When BeSnP2 (I-42d, no. 122) (temperature: 300, grain: 20, mass of: Be, mass: 118.7) is calculated with Boltzmann equation in r2SCAN+rVV10, with Be's mass set to 118.7, the share of the lattice thermal conductivity that is tunnelling between modes at 300 K by the Boltzmann equation in r2SCAN, with one element's mass changed is 0.53 %, the share of the heat-carrying phonons' scattering that is by four-phonon collisions at 300 K by the Boltzmann equation in r2SCAN, with one element's mass changed is 19.3 %, the free path beyond which half of the heat is carried at 300 K by the Boltzmann equation in r2SCAN, with one element's mass changed is 171.3 nm, the lattice thermal conductivity along a at 300 K by the Boltzmann equation in r2SCAN, with one element's mass changed is 50.73 W/(m K), the lattice thermal conductivity along b at 300 K by the Boltzmann equation in r2SCAN, with one element's mass changed is 50.73 W/(m K) and the lattice thermal conductivity along c at 300 K by the Boltzmann equation in r2SCAN, with one element's mass changed is 48.75 W/(m K).

We ran HSE06 on AgGaTeSe (Cc, no. 9) and found that its calculated least direct gap is 1.29 eV.

We ran r2SCAN on K2W2O7 (P2_1/c, no. 14) and found that its magnetic moment is 0.0 μB per atom.

We ran r2SCAN's bands fitted to HSE06's (with spin-orbit coupling) on AgZn2AlTe4 (I-42m, no. 121) and found that its band gap of the bands used, in HSE06 with spin-orbit coupling is 1.78 eV.

We ran r2SCAN on the (20-23) facet of BaZnBe2O4 (P-62c, no. 190) and found that its surface energy is 1.0 J/m².

When TiSi2O6 (C2/c, no. 15) is calculated with r2SCAN, the density is 3.17 g/cm³, the energy above competing phases is 24 meV/atom and the cohesive energy is 6.55 eV/atom.

When InSnS3 (P-31m, no. 162) is calculated with r2SCAN+rVV10, the density is 4.46 g/cm³, the energy above competing phases is 156 meV/atom and the cohesive energy is 3.56 eV/atom.

When NiAs-type FeSb (P6_3/mmc, no. 194) is calculated with r2SCAN, the largest atomic moment is 2.51 μB, the magnetisation is 0.00 T, the size of the spin polarisation at Fermi level is 0.00 % and the lead of parallel spins over the best other order is -65 meV per magnetic atom.

When the (110) surface of CaAg2Ge2 (I4/mmm) is calculated with r2SCAN, the surface energy is 0.9 J/m².

When MnTi3Se6 (R-3, no. 148) is calculated with Boltzmann equation in r2SCAN, the share of the lattice thermal conductivity that is tunnelling between modes at 300 K by the Boltzmann equation in r2SCAN is 10.05 % and the mean width of the phonons, as a share of their frequency, at 300 K by the Boltzmann equation in r2SCAN is 3.28 %.

We ran r2SCAN+DMFT at 600 K with a fixed double counting, paramagnetic, from the conductivity under 0.5 eV on L12 Mn3Ge (Pm-3m) (double counting: fixed, bands: r2scan, kelvin: 600, wavelength: 5000) and found that its plasma energy of the conductivity under 0.5 eV by DMFT is 3.66 eV.

When Zn3TeSe2 (Cc, no. 9) is calculated with r2SCANh, the volume is 25 Å³ per atom.

When MoFeSi (Pnma) is calculated with r2SCAN, the volume is 13 Å³ per atom.

When KCrO3F (P1) is calculated with HSE06 with spin-orbit coupling, the excess of the least direct gap over the band gap by HSE06 with spin-orbit coupling is 0.01 eV and the narrowing of HSE06's band gap by spin-orbit coupling is 0.00 eV.

When SrPd2As2 (I4/mmm) is calculated with Meep, on r2SCAN, the wire-grid extinction ratio at 248 nm is 24.2 dB and the wire-grid transmittance at 248 nm is 45 %.

We ran r2SCAN+rVV10 on stannite Cu2ZnSiTe4 (I-42m) (remark: without LO-TO splitting) and found that its highest zone-center phonon is 352 cm⁻¹.

We ran a calculation of effective masses (r2SCAN on HSE06's structure, without spin-orbit coupling) on NbSiO4 (Pmmn, no. 59) and found that its density-of-states mass of the electrons is 1.66 mₑ, its density-of-states mass of the holes is 5.81 mₑ, its mean hole mass is 2.08 mₑ, its electrons' least distance to the next band, among the states near their edge is 0.33 eV, its electron mass in the lightest direction is 1.17 mₑ and its electron mass in the heaviest direction is 2.18 mₑ.

We ran r2SCAN on the (001) surface of MgCdSn2P4 (I-4) and found that its surface energy is 0.8 J/m².

We ran HSE06 on In4Se3 (Pnnm) and found that its formation energy is -0.5 eV per atom.

We ran r2SCAN on Y3Ge3Si2 (Fdd2, no. 43) and found that its lowest plasma frequency of any direction is 1.99 eV, its highest plasma frequency of any direction is 3.28 eV, its plasma frequency along a is 2.35 eV, its plasma frequency along b is 3.28 eV, its plasma frequency along c is 1.99 eV and its root-mean-square Fermi velocity is 3.85 10⁵ m/s.

When Ti4O3N (Pm-3m, no. 221) is calculated with Meep, on r2SCAN, the contrast of the mask's dense lines is 100 % and the mask's difference in best focus between two pitches is 13.8 nm.

We ran r2SCAN on Ba2LaTaO6 (C2/m) and found that its formation energy is -3.4 eV per atom.

Experiment gives GeS2 (I-42d) a volume of 22.88 Å³/atom (diffraction). We ran r2SCAN+rVV10 on GeS2 (Pa-3, no. 205) and found that its volume is 18 Å³ per atom.

We ran HSE06 on KBe4P3 (P4/mmm, no. 123) and found that its calculated least direct gap is 1.62 eV, its density is 2.23 g/cm³ and its energy above competing phases is -47 meV/atom.

When Au4InSb3 (P-6m2) is calculated with r2SCAN+rVV10, the width of the hyperbolic range of photon energy is 0.00 eV, the chroma C* is 4, the lightness L* is 88, the redness a* is -1, the yellowness b* is 3 and the least plasma energy over polarisations is 5.31 eV.

We ran Boltzmann equation in r2SCAN+rVV10 on SnSiTe3 (P-31m) and found that its share of the lattice thermal conductivity that is tunnelling between modes at 300 K by the Boltzmann equation in r2SCAN is 4.59 % and its mean width of the phonons, as a share of their frequency, in r2SCAN at 300 K is 1.6 %.

When the (10-12) surface of Zr2GeTe (P63/mmc) is calculated with r2SCAN, the surface energy is 1.2 J/m².

Experiment gives PbWO4 (I41/a) an electronic permittivity of 4.3 (single crystal, in the basal plane, 293 K, infrared reflectivity oscillator fit). We ran r2SCANh on scheelite-type PbWO4 (I41/a) and found that its electronic permittivity is 4.39, its lowest optical vibration at Γ is 60 cm⁻¹ and its highest vibration at Γ, with the longitudinal shift is 936 cm⁻¹.

We ran r2SCAN on BaPdAs (P-6m2, no. 187) and found that its highest vibration at Γ, without the longitudinal shift is 199 cm⁻¹, its lowest optical vibration is 85 cm⁻¹ and its frequency of Ba in step with its own copies is 74.7 cm⁻¹.

When D022 VNi3 is calculated with phonons alone in r2SCAN, at 300 K, the mean free path of electrons at 300 K in r2SCAN, with any correction for spin-orbit coupling is 9.7 nm and the phonon-limited resistivity at 300 K is 13.65 μΩ cm.

We ran r2SCAN on Fe2Pd5 (C2/c, no. 15) and found that its formation energy is -0.1 eV per atom.

When AgCd5 (Cm, no. 8) is calculated with r2SCAN, the volume is 20 Å³ per atom.